Calculations on L21 InAu2Hf with PBEsol yield a volume per atom of 18.7 Å3/atom. Experiment gives it a volume of 17.28 Å³/atom (diffraction).
With r2SCAN, we obtain for B2PN [#160] (remark: without LO-TO splitting) a highest phonon wavenumber at q = 0 (without LO–TO splitting) of 988 cm^-1.